Calculated properties

With PBEsol, we obtain for MnOs6Ga (P-6m2, hexagonal) an average volume per atom of 13.5 Å3/atom.
With r2SCAN, we obtain for Cs2NaVI6 (P-3m1) an average volume per atom of 43.2 Å3/atom.
Experimentally, Ag2ReCl6 (R-3) has a volume of 23.19 Å³/atom (293 K, diffraction). Calculations on silver hexachlororhenate (Fm-3m, cubic) with SCAN yield an average volume per atom of 23.0 Å3/atom.
Calculations on MgGa2Te4 (Ama2, orthorhombic) with r2SCAN yield an average volume per atom of 32.7 Å3/atom.
Calculations on Sr5Pt4 (C2/m, monoclinic) with PBEsol yield an average volume per atom of 28.2 Å3/atom.
With HSE06, we obtain for Ta5Rh (Cmmm, orthorhombic) an average volume per atom of 17.2 Å3/atom.
With SCAN+rVV10, we obtain for Tl4SnSe8 (R3m, rhombohedral) (-0.75% axial strain in the [0001] direction) an average volume per atom of 28.6 Å3/atom.
Calculations on Mo3Au5 (Cmmm, orthorhombic) (P = 6 GPa) with PET-OMat-S (machine-learned potential) yield an average volume per atom of 16.6 Å3/atom.
When unstrained CdS (P63mc) is measured, the volume is 25.12 Å³/atom (diffraction). With HSE06, we obtain for hexagonal cadmium(II) sulfide (+0.5% axial strain in the [1-100] direction) an average volume per atom of 25.6 Å3/atom.
Calculations on Ni3PtPd3Al (C2/c, monoclinic) with PET-OMat-S (machine-learned potential) yield an average volume per atom of 13.5 Å3/atom.
With LDA+U, we obtain for CdHg3Zn3Se7 (R3m, rhombohedral) an average volume per atom of 25.0 Å3/atom.
Measurements on Ba2In2O5 (Ima2) find a volume of 16.97 Å³/atom (diffraction). With r2SCAN, we obtain for Ba2In2O5 (Ima2) an average volume per atom of 17.1 Å3/atom.
With PBEsol, we obtain for BeIn2SiN4 (I-42m, tetragonal) an average volume per atom of 11.6 Å3/atom.
Calculations on LiHfPd2 (Fm-3m) with r2SCAN yield an average volume per atom of 16.0 Å3/atom.
With PBEsol, we obtain for Fe2IrZn (Cmmm, orthorhombic) (parallel spin configuration) an average volume per atom of 12.4 Å3/atom.
With SG4, we obtain for NaZn2AlSe4 (I-42m, tetragonal) an average volume per atom of 24.3 Å3/atom.
With MACE-MPA-0 (machine-learned potential), we obtain for Ta4CrFe3 (I4/mmm) (I4/mmm order with 50% unlike pairs) an average volume per atom of 14.4 Å3/atom.
Calculations on YTi3N4 (P6_3/mmc, hexagonal) with MACE-MPA-0 (machine-learned potential) yield an average volume per atom of 10.6 Å3/atom.
With HSE06, we obtain for Ti2W10Al3Cu (Fmm2) (+3% biaxial strain in the (001) plane) an average volume per atom of 15.9 Å3/atom.
Calculations on NbPbAs (P4/nmm) with SevenNet-l3i5 (machine-learned potential) yield an average volume per atom of 20.8 Å3/atom.
With MACE-MPA-0 (machine-learned potential), we obtain for Hf2ZrNbO8 (P-42m, tetragonal) an average volume per atom of 11.3 Å3/atom.
With PET-OMat-S (machine-learned potential), we obtain for Re4Fe2PtNi3 (P4mm, tetragonal) an average volume per atom of 13.1 Å3/atom.
With PBEsol, we obtain for Hf2ZrN (Cmmm, orthorhombic) an average volume per atom of 17.2 Å3/atom.
Calculations on Sc2Ag2Cu2CdIn (P-4m2, tetragonal) with PET-MAD-S 1.6 (machine-learned potential) yield an average volume per atom of 17.7 Å3/atom.